Task: estimate the DFT (r2SCAN) result for TiHfN (Cmmm) (uniaxial [100] strain of -0.5%).
Answer: a-axis lattice constant 6.986 angstrom, cell length b 7.507 angstrom, cell parameter along the c axis 3.144 angstrom, density ρ 9.681 g/cm^3, average nearest-neighbor distance 2.129 angstrom and minimum distance from N to its nearest neighbors 2.098 angstrom

Q: What does PBE+D3(BJ) give for InGa3Te4 (P3m1)?
A: The a-axis lattice constant is 4.133 angstrom, the cell parameter along the c axis is 16.78 angstrom, the density ρ is 5.580 g/cm^3, the average nearest-neighbor distance is 2.627 angstrom, the minimum distance from In to its nearest neighbors is 2.608 angstrom and the first-shell In bond distance (max.) is 2.812 angstrom.

Task: estimate the PBE+U result for tavorite FeSO4F (C2/c).
Answer: a-axis lattice constant 7.366 angstrom, cell length b 7.326 angstrom, cell parameter along the c axis 7.433 angstrom and cell angle beta (conventional cell) 119.5 °
As measured, it has a = 7.365, b = 7.09, c = 7.368 Å (2 K, neutron powder diffraction, on the paper's own axes).

Task: estimate the PBE+D3(BJ) result for SnZrS2Se2 (P2/m) ((100)-plane biaxial strain: -1.5%).
Answer: a-axis lattice constant 5.985 angstrom, cell length b 3.641 angstrom, cell parameter along the c axis 6.385 angstrom, density ρ 5.157 g/cm^3, average nearest-neighbor distance 2.607 angstrom and minimum distance from Se to its nearest neighbors 2.677 angstrom

Task: estimate the DFT-PBE result for Si4GeC3 (P-43m) (+1% uniaxial strain along [111]).
Answer: a-axis lattice constant 4.707 angstrom, density ρ 3.520 g/cm^3, average nearest-neighbor distance 2.010 angstrom, minimum distance from Ge to its nearest neighbors 2.227 angstrom, first-shell Ge bond distance (max.) 2.232 angstrom and mean strain normal to the load axis -0.173 %

Q: What does DFT-PBE give for ordered Hf0.75Zr0.25N (Cmmm)?
A: The a-axis lattice constant is 6.438 angstrom, the cell length b is 9.103 angstrom, the cell parameter along the c axis is 3.216 angstrom, the density ρ is 12.03 g/cm^3, the average nearest-neighbor distance is 2.259 angstrom and the minimum distance from Zr to its nearest neighbors is 2.309 angstrom.

Task: estimate the DFT-PBE result for ordered Sc0.875In0.125N (C2/m) ((010)-plane biaxial strain: +0.5%).
Answer: a-axis lattice constant 11.17 angstrom, cell length b 6.400 angstrom, cell parameter along the c axis 5.586 angstrom, density ρ 4.778 g/cm^3, average nearest-neighbor distance 2.240 angstrom and minimum distance from In to its nearest neighbors 2.328 angstrom

Q: What does PBE+U give for Nb4Mn3O13 (Cm)?
A: The a-axis lattice constant is 12.88 angstrom, the cell length b is 7.525 angstrom, the cell parameter along the c axis is 7.328 angstrom and the cell angle beta (conventional cell) is 120.6 °.

Task: estimate the DFT-PBE result for Al2Cu3Rh3 (R-3m) (2 GPa).
Answer: a-axis lattice constant 4.243 angstrom, cell parameter along the c axis 20.71 angstrom, density ρ 8.537 g/cm^3, average nearest-neighbor distance 2.529 angstrom, minimum distance from Rh to its nearest neighbors 2.461 angstrom and first-shell Rh bond distance (max.) 3.151 angstrom

Q: What does DFT-PBE give for MoTaN2 (P-3m1)?
A: The a-axis lattice constant is 2.894 angstrom, the cell parameter along the c axis is 5.786 angstrom, the density ρ is 12.07 g/cm^3 and the average nearest-neighbor distance is 2.208 angstrom.

Task: estimate the DFT-PBEsol result for Si2CO6 (C222) (7.5 GPa).
Answer: a-axis lattice constant 4.788 angstrom, cell length b 8.034 angstrom, cell parameter along the c axis 5.213 angstrom, density ρ 2.719 g/cm^3, average nearest-neighbor distance 1.468 angstrom and minimum distance from Si to its nearest neighbors 1.598 angstrom

Q: What does DFT-PBEsol give for a nanosheet of TiNI (uniaxial strain of +1% parallel to the shortest primitive vector)?
A: The a-axis lattice constant is 3.528 angstrom, the cell length b is 3.933 angstrom, the average nearest-neighbor distance is 2.269 angstrom, the thickness d from the bottommost to the topmost atom is 5.721 angstrom, the minimum distance from N to its nearest neighbors is 1.999 angstrom and the first-shell N bond distance (max.) is 2.023 angstrom.

Q: What does DFT (LDA) give for K2Li8TaNbO10 (P1) (-0.8% biaxial strain in the (010) plane)?
A: The a-axis lattice constant is 5.651 angstrom, the cell length b is 5.803 angstrom, the cell parameter along the c axis is 7.947 angstrom, the density ρ is 4.213 g/cm^3, the average nearest-neighbor distance is 1.948 angstrom and the minimum distance from Ta to its nearest neighbors is 1.876 angstrom.

Task: estimate the DFT-PBE result for ordered HfSn0.5Si0.5O4 (I-4m2).
Answer: a-axis lattice constant 6.747 angstrom, cell parameter along the c axis 6.417 angstrom, density ρ 7.183 g/cm^3 and average nearest-neighbor distance 1.852 angstrom

Q: What does DFT-PBEsol give for YNiO3 (Pm-3m) (at 3 GPa)?
A: The a-axis lattice constant is 3.677 angstrom, the density ρ is 6.531 g/cm^3, the average nearest-neighbor distance is 1.991 angstrom and the ⟨dNN⟩ (Y site, 12-fold coordination) is 2.600 angstrom.

Q: What does DFT-PBEsol give for Nb2CN (Pmm2)?
A: The a-axis lattice constant is 3.128 angstrom, the cell length b is 4.390 angstrom, the cell parameter along the c axis is 9.420 angstrom, the density ρ is 8.157 g/cm^3 and the average nearest-neighbor distance is 2.182 angstrom.

Task: estimate the DFT-PBE result for a sheet of SnMgO2.
Answer: a-axis lattice constant 3.934 angstrom, average nearest-neighbor distance 2.065 angstrom, thickness d from the bottommost to the topmost atom 1.474 angstrom, minimum distance from Sn to its nearest neighbors 2.261 angstrom and first-shell Sn bond distance (max.) 2.261 angstrom

Task: estimate the DFT-PBE result for ordered Sn0.2Si0.3Ge0.5 (R3m).
Answer: a-axis lattice constant 4.129 angstrom, cell parameter along the c axis 50.78 angstrom, density ρ 4.551 g/cm^3, average nearest-neighbor distance 2.485 angstrom, minimum distance from Si to its nearest neighbors 2.413 angstrom and first-shell Si bond distance (max.) 2.499 angstrom

Task: estimate the DFT-PBE result for NiIr2TiSi4 (Pm).
Answer: a-axis lattice constant 4.833 angstrom, cell length b 3.776 angstrom, cell parameter along the c axis 6.316 angstrom, density ρ 8.806 g/cm^3, average nearest-neighbor distance 2.354 angstrom and cell angle beta (conventional cell) 99.30 °

Q: What does PBE+D3(BJ) give for NbS2Cl2 (C2/m)?
A: The a-axis lattice constant is 6.209 angstrom, the cell length b is 11.07 angstrom, the cell parameter along the c axis is 6.598 angstrom, the density ρ is 3.573 g/cm^3, the average nearest-neighbor distance is 2.324 angstrom and the cell angle beta (conventional cell) is 110.9 °.
In the lab, it shows a = 6.278, b = 11.091, c = 6.693 Å (crystal structure determination, on the paper's own axes) and a density of 3.45 g/cm³ (monoclinic, X-ray density).

Q: What does DFT-PBEsol give for CuP2 (P21/c)?
A: The a-axis lattice constant is 5.736 angstrom, the cell length b is 4.761 angstrom, the cell parameter along the c axis is 7.432 angstrom, the density ρ is 4.454 g/cm^3, the average nearest-neighbor distance is 2.209 angstrom and the cell angle beta (conventional cell) is 112.8 °.
Measurements on it find a = 5.8, b = 4.806, c = 7.526 Å (X-ray diffraction, on the paper's own axes) and a density of 4.2 g/cm³.

Q: What does DFT-PBEsol give for ordered Ge0.125Si0.875 (R3m) (uniaxial [0001] strain of -1.5%)?
A: The a-axis lattice constant is 3.874 angstrom, the cell parameter along the c axis is 37.24 angstrom, the density ρ is 2.772 g/cm^3, the average nearest-neighbor distance is 2.341 angstrom, the minimum distance from Si to its nearest neighbors is 2.328 angstrom and the first-shell Si bond distance (max.) is 2.379 angstrom.

Task: estimate the DFT-PBEsol result for Pt6GeSi2 (P31m) (+0.75% biaxial strain in the (0001) plane).
Answer: a-axis lattice constant 6.647 angstrom

Task: estimate the DFT-PBE result for mixed-valence perovskite AuCsI3.
Answer: a-axis lattice constant 8.465 angstrom, cell parameter along the c axis 12.51 angstrom, density ρ 5.263 g/cm^3, average nearest-neighbor distance 2.988 angstrom, minimum distance from I to its nearest neighbors 2.618 angstrom and first-shell I bond distance (max.) 2.699 angstrom
Measurements on AuCsI3 (I4/mmm) find a = 8.284, c = 12.092 Å (297 K, diffraction).